Task: estimate the r2SCAN+rVV10 result for In2SiI8 (space group C2/m).
Answer: density 4.69 g/cm³, energy above competing phases 117 meV/atom and cohesive energy 2.40 eV/atom

Q: What does r2SCAN+rVV10 give for the (1 1 0) surface of tin(IV) selenide (SnSe2) (space group I-42d) (atoms: as cut)?
A: The semilocal ionisation energy is 6.08 eV and the semilocal electron affinity is 4.58 eV.
In experiments on SnSe2 (P-3m1), the electron affinity is 5.18 eV (n-type).

Q: What does r2SCAN give for the (0 1 0) surface of Ti3Sn2O10 (space group Cmm2)?
A: The surface energy is 0.8 J/m2.

Q: What does PBEsol give for the (100) surface of B20 CrGe (space group P213)?
A: The work function is 4.3 eV.

Q: What does r2SCAN give for scandium disilicate (Sc2Si2O7) (space group P2_1/c) (remark: with most of the surface rearranged)?
A: The elongation of the equilibrium shape is 1.16, the flatness of the equilibrium shape is 1.165, the share of the equilibrium shape on its main form of face is 29 %, the mean surface energy of the equilibrium shape is 1.17 J/m², the formation energy of a 5 nm particle is -3.264 eV per atom and the sphericity of the equilibrium shape is 0.91.

Task: estimate the r2SCAN result for the (100) surface of HoCrO3 (space group Pnma).
Answer: surface energy 1.8 J/m2

Q: What does r2SCAN give for the (20-21) surface of CaZn2N2 (space group P-3m1)?
A: The surface energy is 1.1 J/m2.

Q: What does r2SCAN give for Sr3CaO4 (space group Pm-3m)?
A: The electronic permittivity by r2SCAN is 3.53.

Q: What does r2SCAN give for the (11-21) surface of ErPdSn (space group P-62m)?
A: The surface energy is 1.1 J/m2.

Q: What does r2SCAN give for Cu3Al (space group P4/nmm)?
A: The magnetic moment is 0.0 μB/atom.

Q: What does r2SCAN give for Hf2Rh6H (space group Fm-3m)?
A: The shear modulus is 132 GPa and the Young's modulus is 336 GPa.

Q: What does r2SCANh give for Ti15GeS32 (space group R-3m)?
A: The magnetic moment is 0.0 μB/atom.

Task: estimate the r2SCAN+rVV10 result for the (10-17) surface of BiCuP2Te6 (space group R-3).
Answer: surface energy 0.3 J/m2

Q: What does r2SCANh give for Bi2Si3O9 (space group P6_3/m)?
A: The calculated least direct gap is 5.15 eV, the calculated band gap with spin-orbit coupling is 4.84 eV, the density is 5.59 g/cm³ and the energy above competing phases is 2 meV/atom.

Q: What does HSE06 with spin-orbit coupling where it matters, at 300 K give for Pb2Se5 (space group P1)?
A: The density-of-states mass of the holes in HSE06 is 0.59 mₑ.

Task: estimate the r2SCAN+U result for MgMo2O7 (space group P21/c).
Answer: volume 16 Å³/atom
In the lab, MgMo2O7 (P21/c) shows a volume of 15.68 Å³/atom (diffraction).

Q: What does HSE06 give for monazite-type yttrium orthophosphate?
A: The formation energy is -3.1 eV/atom.

Task: estimate the r2SCAN result for Sr5Ca3Si4 (space group Pm).
Answer: volume 31 Å³/atom

Q: What does r2SCAN give for the (210) surface of W24Mo7Sb (space group Fm-3m)?
A: The surface energy is 3.6 J/m2.

Task: estimate the HSE06+D3 result for CuPt-ordered GaAlAs2 (space group R3m).
Answer: formation energy -0.5 eV/atom

Task: estimate the r2SCAN result for LaNbN2 (space group P4/nmm).
Answer: formation energy -1.3 eV/atom

Task: estimate the r2SCAN+rVV10 result for LaRuGe (space group P4/nmm).
Answer: magnetic moment 0.0 μB/atom

Task: estimate the r2SCAN result for the (0 0 1) surface of Ti5Zn2Al (space group I4/mmm).
Answer: surface energy 1.8 J/m2

Task: estimate the r2SCAN+rVV10 result for Mg3In2Cl8 (space group C2/m).
Answer: calculated band gap 3.7 eV

Q: What does r2SCAN (on a learned potential's structures, which DFT didn't relax again where its forces were small, with any size correction from that potential's own relaxations) give for Ruddlesden–Popper Sr3Sn2O7 (space group Cmc2_1) (remark: here with no correction for the supercell's size)?
A: The migration barrier for interstitial Cu along the easiest path is 0.281 eV.

Task: estimate the r2SCAN result for Ag16Mg7HgO32 (space group I-4) (spin-unpolarized).
Answer: volume 12 Å³/atom

Q: What does HSE06 give for KZnSb (space group P63/mmc)?
A: The calculated least direct gap is 1.42 eV.

Q: What does r2SCAN give for Mg3AlMo4N8 (space group P6_3/mmc)?
A: The shear modulus is 192 GPa and the Young's modulus is 466 GPa.

Task: estimate the r2SCAN result for TbPt2Be2 (space group I4/mmm).
Answer: density 12.10 g/cm³, energy above competing phases 76 meV/atom and states at Fermi level 0.40 per eV per atom

Q: What does a hydrogen-like model (on r2SCAN+rVV10's band mass) give for interstitial Na in In4Te3 (space group Pnnm) (remark: a hydrogen-like estimate)?
A: The defect's donor level, below the conduction-band bottom is 0.00 eV and the defect's deepest level, from the nearer band edge is 0.00 eV.

Task: estimate the r2SCAN result for the (0001) surface of CaGa2H2 (space group P-3m1).
Answer: surface energy 0.7 J/m2

Q: What does r2SCAN give for the (1 0 -1) surface of Ag16In15AsSe16S16 (space group C2)?
A: The surface energy is 0.6 J/m2.